Calculations on a (100)-oriented W₂MoGe₂Si₄ surface (space group Fmm2) (9.2 Å film) with DFT (PBEsol) yield a WF of 4.42 eV.

Calculations on a neutral Au-on-Sb antisite in AuSn2Sb2 (space group P-1) (30-atom cell) with DFT (PBEsol) yield a maximum atomic displacement in the host lattice of 0.291 Å.

With DFT (PBEsol), we obtain for EuLuV₂Se₈ (space group I-4m2) a net magnetization of 0.52 μB/atom.

With HSE06@PBE, we obtain for a (110)-oriented tetragonal GeS₂ surface (space group I-42d) (11.8 Å film) an E_vac − E_CBM of 4.24 eV.

Calculations on ordered AlP₀.₅As₀.₅ (space group P3m1) with GFN1-xTB (tight binding) yield a volume per atom of 21.4 Å3/atom.

Calculations on the (001) surface of rutile VO2 (space group P42/mnm) (4.3 Å film) with DFT (r2SCAN) (remark: doubtful: it includes the strain energy of another functional's geometry) yield a surface energy per unit area of 1.77 J/m².

With DFT (PBE), we obtain for a (110)-oriented Ni₃Cu₂Al₅ surface (space group P4/mmm) (4.1 Å film) an electronic density of states near the Fermi level (within about 0.2 eV) of 0.431 states/eV per atom.

Calculations on the point defect C_N (next to 6 Zr) in Zr₂NbN₃ (space group P-3m1) (1 in 12) with DFT (PBE) yield an electronic density of states near the Fermi level (within about 0.4 eV) of 0.342 states/eV per atom.

With DFT (PBE), we obtain for Pb₄SO₃ (space group Pm) a calculated bandgap of 1.42 eV.

With DFT (PBE), we obtain for a (110)-oriented B2 NiMn surface (space group Pm-3m) (4.1 Å film) a WF of 4.39 eV.

Calculations on the (11-20) surface of FeCoSi4 (space group R-3m) (7.6 Å film) with DFT (PBE) (remark: doubtful) yield an electronic density of states near the Fermi level (within about 0.2 eV) of 0.664 states/eV per atom.

Calculations on a (100)-oriented Y₂Sc₂InN₅ surface (space group C2/m) (4.8 Å film) with DFT (PBE) yield a calculated bandgap of 0.00 eV.

With HSE06@PBE, we obtain for a (100)-oriented ordered Hf₀.₅Zr₀.₅O₂ surface (space group Pmmn) (5.4 Å film) an ionization potential (IP) of 5.87 eV.

With DFT (PBEsol), we obtain for the (010) surface of PtNiGeSi (space group Pmc21) (17.7 Å film) an average nearest-neighbor distance ⟨dNN⟩ of 2.338 Å, a film thickness measured between the outermost atomic centers of 16.16 Å and a shortest nearest-neighbor distance of 2.292 Å.

With DFT (PBEsol), we obtain for a neutral Se vacancy in ThOSe (space group P4/nmm) (24-atom cell) (remark: doubtful: the moment doesn't fit the electron count, so bands are partly filled on this k-mesh) a total magnetization of the cell of 0.815 μB and a largest atomic spin magnetic moment of 0.025 μB.

With DFT (r2SCAN), we obtain for the point defect N_C (site 2 of 3) in Ti₈C₅ (space group R-3m) (1 in 10) an energy of substitution of -2.08 eV.

With PET-MAD-S 1.6 (machine-learned potential), we obtain for NbW₂Si₆ (space group C2/m) a VRH shear modulus G of 166.0 GPa and a Hill-averaged Young's modulus of 381.9 GPa.

Calculations on the point defect N_O (site 2 of 6) in ordered Ga₁.₅Al₀.₅O₃ (space group Cm) (1 in 18) with DFT (PBE) yield a lattice parameter a of 12.46 Å, a lattice parameter b of 3.068 Å, a unit-cell parameter c of 5.801 Å, an average nearest-neighbor distance at the 3-coordinate dopant site of 1.904 Å and an atomic volume change ΔΩ/Ω0 of 0.678 %.

Calculations on orthorhombic MoO₃ with rev-vdW-DF2 yield a volume per atom of 12.8 Å3/atom. Experiment gives it a volume of 12.68 Å³/atom (diffraction).

With PET-OMAD-S (machine-learned potential), we obtain for the point defect Al_Ge (site 2 of 3) in ordered TiGe₀.₇₅Si₁.₂₅ (space group C2) (1 in 9) an energy of substitution of 0.22 eV.

With DFT (PBE), we obtain for a (100)-oriented YTiSi surface (space group P4/nmm) (4.0 Å film) an average nearest-neighbor distance ⟨dNN⟩ of 2.671 Å, a film thickness measured between the outermost atomic centers of 2.167 Å and a shortest nearest-neighbor distance of 2.604 Å.

With DFT (PBEsol), we obtain for a thin (111)-oriented layer of PtSn₂ (about 11 Å thick) a lattice parameter a of 4.566 Å, an average nearest-neighbor distance ⟨dNN⟩ of 2.754 Å and a thickness t measured between outermost atomic centres of 9.301 Å.

Calculations on the neutral point defect V_Sc (site 2 of 2) in GeSc₄Te₇ (space group P-3m1) (36-atom cell, from the pure elements) with DFT (PBE) (remark: doubtful) yield an E_f of 4.28 eV.

With DFT (PBE), we obtain for the neutral point defect V_Ge (site 4 of 4) in Ge₆TeSe₅ (space group Cm) (36-atom cell, from the pure elements) (remark: doubtful: it includes the strain energy of another functional's geometry) an E_f of 0.34 eV.

Calculations on a (110)-oriented β-GaN surface (6.4 Å film) with BLYP yield a calculated minimum direct band gap of 1.598 eV. Measurements on bulk GaN (zincblende, F-43m) find a band gap of 3.23 eV (direct, modulated photoreflectance).

With DFT (r2SCAN), we obtain for a (100)-oriented SrCu₂O₃ surface (space group Cmmm) (5.9 Å film) an electronic density of states near the Fermi level (within about 0.2 eV) of 0.550 states/eV per atom.

With DFT (r2SCAN), we obtain for the point defect Mo_Ta in TaVC₂ (space group R-3m) (1 in 7) an energy of substitution of 1.41 eV.

With DFT (PBEsol), we obtain for CdZnAl2Ga2O8 (space group Imm2) a density of 5.650 g/cm^3, an average nearest-neighbor distance ⟨dNN⟩ of 1.951 Å, a lattice parameter a of 5.857 Å, a lattice parameter b of 5.973 Å, a unit-cell parameter c of 8.388 Å and an average distance between Ga and its 6 nearest neighbours of 2.002 Å.

With DFT (PBEsol), we obtain for the (11-20) surface of GaSbP6 (space group R3m) (14.5 Å film) an electronic density of states near the Fermi level (within about 0.2 eV) of 0.190 states/eV per atom.

With PBE+D3(BJ), we obtain for the point defect Cl_S (site 4 of 4) in Mo₃ReS₈ (space group Pmm2) (6.25% Cl) a lattice parameter a of 3.129 Å, a lattice parameter b of 12.11 Å, a unit-cell parameter c of 5.441 Å, an average nearest-neighbor distance at the 3-coordinate dopant site of 2.503 Å and an atomic volume change ΔΩ/Ω0 of 0.181 %.

Calculations on Fe₄Ni₃PdB₈ (space group Cm) with DFT (r2SCAN) yield an E_mix (ref. FeNiB₂ and FePdB₂, both Pmn21) of 23.17 meV/atom.

Calculations on the neutral point defect V_P (site 2 of 4) in ordered InP₀.₈As₀.₂ (space group Cm) (30-atom cell, from the pure elements) with DFT (LDA) (remark: doubtful: it includes the strain energy of another functional's geometry) yield an E_f of 2.90 eV.